Simulation summary

1. zinc-blende aluminum nitride, strained +1.2% in shear between [001] and [110]: M08-SO calculated smallest direct gap 8.453 eV; vs observed: AlN (F-43m): smallest direct gap 5.93 eV (film, spectroscopic ellipsometry)
2. CoFe2 in No. 139: r²SCAN average volume per atom 11.5 A^3/atom
3. TiAu2F6 in No. 162: PET-MAD-S 1.6+D3(BJ) (machine-learned potential) (remark: doubtful: the cell is unstable against strain in DFT) incompressibility 85 GPa
4. Ru3WNbTa in No. 6: PET-OMat-S (machine-learned potential) (remark: without LO-TO splitting) maximum zone-center phonon frequency (no LO-TO splitting) 236 1/cm